Simulation summary

- Al3 Ti1 (space group Pm-3m), at 12 GPa: HISS volume per atom 14.1 Å3/atom
- As2 O1 Ti1 Zr1 (space group C2/m): SevenNet-0 (machine-learned potential) volume per atom 18.5 Å3/atom
- NaMg2InSe3S (space group Cm): DFT-r2SCAN computed bandgap energy 2.67 eV
- CaIrMnSi2 (space group I-4m2): PET-OMat-S (machine-learned potential) E_f -0.70 eV per atom
- SnSi3 (space group Imm2), +1.6% uniaxial strain along [001], other dimensions held: DFT-PBEsol strain-induced change in total energy 2.560 meV atom⁻¹, tension-positive uniaxial stress 2.197 GPa
- ordered AlSe0.5S0.5 (space group R3m): PET-MAD-S 1.6+D3(BJ) (machine-learned potential) bulk modulus K 23 GPa
- As2 B1 Ti6 (space group P-62m): DFT-HSE06 (remark: without LO-TO splitting) top zone-centre optical mode 617 cm⁻¹
- Ca1 F6 Ti1 (space group Fm-3m): DFT-PBEsol (remark: without LO-TO splitting) top zone-centre optical mode 642 cm⁻¹
- Cd1 O4 Sn3 (space group Amm2), +2% biaxial strain in the (001) plane: HSE06+D3(BJ) (remark: doubtful) computed direct band gap 1.935 eV
- Fe1 Pd3 (space group R-3m): HISS net magnetization 1.14 μB per atom; vs measured: Fe1 Pd3 (Cu3Au type, Pm-3m): saturation moment per atom 1 μB (approximate value)
- L1₂-ordered Pt3Ag, +1.6% uniaxial strain along [001]: DFT-PBEsol wavenumber of the lowest-lying optical phonon at the Brillouin zone centre (negative if imaginary) 120.0 cm⁻¹
- Au1 Si1 (space group Pnma), on the lattice of AuAl: DFT-r2SCAN D(E) averaged from about 0.2 eV below to about 0.2 eV above EF 0.348 states/eV per atom
- Ag2 Au1 In1 (space group I-4m2): PET-OMat-S (machine-learned potential) bulk modulus K 86 GPa
- Bi2 O8 Sb1 V1 (space group I-4), at 5 GPa: DFT-r2SCAN (remark: without LO-TO splitting) top zone-centre optical mode 804 cm⁻¹
- NaSrAs (space group F-43m): DFT-HSE06 computed direct band gap 2.138 eV
- ordered AlP0.375As0.5Sb0.125 (space group Pm): DFT-HSE06 computed bandgap energy 1.32 eV
- Ge1 Ti3 (space group Pm-3m): optPBE-vdW wavenumber of the lowest-lying optical phonon at the Brillouin zone centre (negative if imaginary) 191.0 cm⁻¹
- chalcopyrite CuInS2, +3% biaxial strain in the (001) plane: vdW-DF-cx computed bandgap energy 0.00 eV; vs measured: unstrained CuInS2 (chalcopyrite, I-42d): band gap 1.6 eV (single crystal, optical absorption)
- hexagonal delafossite ScCuO2, +1% uniaxial strain along [0001]: DFT-r2SCAN computed direct band gap 2.556 eV; vs measured: unstrained ScCuO2 (3-layer polytype, R-3m): optical gap 3.88 eV (powder, UV-vis absorption spectra)
- AcZn2VN4 (space group I-42m): r2SCAN+rVV10+SOC E_f -0.89 eV per atom
- Al3 Nb1 Ni2 (space group P4/mmm): DFT-PBEsol C33 211.0 GPa, C44 125.1 GPa, Drude plasma energy ħω_p averaged over directions 4.877 eV, Drude plasma frequency for light polarized in the basal plane 4.853 eV, free-carrier plasma energy in the c direction 4.923 eV, orientation-averaged ρλ product 12.12 10⁻¹⁶ Ω m²
- In2 La3 Zn1 (space group P4/mmm), +2.25% biaxial strain in the (001) plane: DFT-PBEsol D(E) averaged from about 0.2 eV below to about 0.2 eV above EF 0.910 states/eV per atom, strain-induced change in total energy 4.196 meV atom⁻¹, average in-plane stress (tensile positive) 1.072 GPa
- ordered Hg0.5Zn0.5PbBi2 (space group I-4): HSE12s D(E) averaged from about 0.2 eV below to about 0.2 eV above EF 0.134 states/eV per atom
- B1 P1 (space group P42/mnm): DFT-HSE06 wavenumber of the lowest-lying optical phonon at the Brillouin zone centre (negative if imaginary) 101.7 cm⁻¹